How well do first-principles methods describe (H3O)NO3·2H2O (P212121)?

Volume. Calculations give 7.94 Å³/atom with r²SCAN+rVV10. Measurements give 8.54 Å³/atom (diffraction).

Density. Calculations give 1.75 g/cm³ with r²SCAN+rVV10. In the lab it is 1.583 g/cm³ (solid, 194 K) and 1.621 g/cm³ (orthorhombic, single crystal, 85 K, measured density).